First-principles data

Task: estimate the r²SCAN result for the (111) face of L21 AlNbCo₂.
Answer: work function 4.55 eV

Q: What does GW (G₀W₀@HSE06) give for aluminum iodate [P6₃]?
A: The computed band gap is 6.23 eV.

Q: What does the RPA on the volume (on PBEsol's orbitals) give for sodium indium tungstate [P2/c]?
A: The volume by the RPA is 12.29 Å³ per atom.
Experimentally, it has a volume of 12.27 Å³/atom (diffraction).

Q: What does r²SCAN give for the (101̄1) face of Nb₃O [R3̄c]?
A: The work function is 3.63 eV.

Task: estimate the r²SCANh result for barium disulfide [C2/c].
Answer: net moment 0.00 μB/atom

Q: What does derived from the RPA on the volume (on r²SCAN's orbitals) give for AlCdAgTe₃ [Cm]?
A: The density by the RPA is 5.47 g/cm³.

Task: estimate the r²SCAN+rVV10 result for NaGaTe2 [I-42d].
Answer: energy of formation -0.69 eV/atom

Q: What does G₀W₀@r²SCAN (with r²SCAN's spin-orbit coupling added) give for alacranite (As₈S₉)?
A: The computed least direct gap by G0W0 with spin-orbit coupling is 2.84 eV and the computed excess of the least direct gap over the band gap by G0W0 with spin-orbit coupling is 0.00 eV.

Q: What does r²SCAN give for AlPt₅Sb [P4/mmm]?
A: The energy of formation is -0.46 eV/atom.

Q: What does anisotropic Eliashberg theory in r²SCAN give for Ni₂BaP₂ [I4/mmm]?
A: The superconducting temperature by anisotropic Eliashberg theory in r2SCAN is 3.7 K.
Experiment gives it a superconducting temperature of 2.5 K (by dc magnetisation, on a polycrystal).

Task: estimate the r²SCAN result for InRh₇ [Fm3̄m].
Answer: shear modulus 126 GPa and Young's modulus 324 GPa

Task: estimate the r²SCAN result for CrIn₃O₆ [Ia3̄].
Answer: bulk modulus 180 GPa

Q: What does r²SCAN+rVV10 give for P₃N₃Br₃F₃ [Cmc2₁]?
A: The density is 3.03 g/cm³, the energy above competing phases is 29 meV/atom and the cohesive energy is 3.83 eV/atom.

Q: What does r²SCAN give for Au₂La [P6/mmm]?
A: The net moment is 0.00 μB/atom.

Q: What does r²SCAN+DMFT at 600 K with a fixed double counting, paramagnetic give for CaLaNi [Pnma] (double counting: fixed, bands: r2scan, kelvin: 600)?
A: The paramagnet's gap by DMFT is 0.0 eV, the mass enhancement by DMFT is 1.04, the paramagnet's largest lasting local moment along one axis by DMFT is 0.04 μB and the largest instantaneous local moment along one axis by DMFT is 0.95 μB.

Q: What does r²SCAN give for Zr4Zn2O [C2/m]?
A: The energy of formation is -1.02 eV/atom.

Task: estimate the r²SCAN result for the (001) face of Co₅BaAs₃ [Cmcm].
Answer: surface energy 1.05 J/m2

Task: estimate the r²SCAN result for Ir₂LiO₆ [P4₂/mnm].
Answer: shear modulus 77 GPa and Young's modulus 204 GPa

Q: What does r²SCAN give for the (001) face of Pd₆FeMn [P4/mmm]?
A: The surface energy is 1.72 J/m2.

Task: estimate the r²SCAN result for L10 IrMn [P4/mmm].
Answer: shear modulus 151 GPa and Young's modulus 370 GPa

Task: estimate the r²SCAN+rVV10 result for Cd₃TeSe₂ [Cc].
Answer: net moment 0.00 μB/atom

Task: estimate the HSE result for LiTcO₄·3H₂O [P6₃mc].
Answer: computed band gap 5.05 eV

Q: What does r²SCAN+U give for LiNiPO4 [Pnma]?
A: The largest atomic moment is 1.73 μB, the magnetisation is 0.00 T and the lead of parallel spins over the best other order is -8 meV per magnetic atom.
Experiment gives LiNiPO4 (Pnma) an ordered moment of 2.2 μB (olivine, for Ni).

Task: estimate the r²SCAN result for Sc2V3O8 [C2/m].
Answer: largest atomic moment 1.38 μB, magnetisation 0.00 T and lead of parallel spins over the best other order -16 meV per magnetic atom

Q: What does HSE give for HfMoN2 [Pnma]?
A: The density is 11.73 g/cm³ and the energy above competing phases is -1 meV/atom.

Task: estimate the r²SCAN result for Cd₅Au₂Ca [Immm].
Answer: density 9.25 g/cm³, energy above competing phases 9 meV/atom, cohesive energy 2.13 eV/atom and states at Fermi level 0.38 per eV per atom

Q: What does r²SCAN give for Al₂Co [Fd3̄m]?
A: The mass that the first step takes up as F2 is 50.5 %.

Q: What does r²SCAN give for the (022̄1) face of TiCr₃Cu₂S₈ [R3̄m]?
A: The surface energy is 0.83 J/m2.

Q: What does r²SCAN+rVV10 give for the (111) surface of Tl2BiSbTe4 [P2/m]?
A: The ionization energy is 4.60 eV.

Q: What does r²SCAN give for Y3Ni2Ga7 [Cmmm]?
A: The bulk modulus is 94 GPa.

Task: estimate the HSE result for red lead [Pbam].
Answer: computed band gap 1.87 eV
Experiment gives Pb3O4 (red lead, P42/mbc) a band gap of 2.25 eV.

Task: estimate the r²SCAN result for the (110) face of A15-type V₃Ge.
Answer: surface energy 2.37 J/m2